compound, space group, functional, cell volume per atom [Å³/atom], experiment
ZrSi, "Cmcm, #63", PET-MAD-S 1.6 (machine-learned potential), 20, volume = 17.49 Å³/atom (diffraction)
AlNi3, "P-3m1, #164", GGA-PBE, 12, -
tetragonal LaOF, P4/nmm, GGA-PBE, 16, volume = 16.32 Å³/atom (diffraction)
PaOBr3, "C2/m, #12", rVV10, 29, volume = 27.98 Å³/atom (diffraction)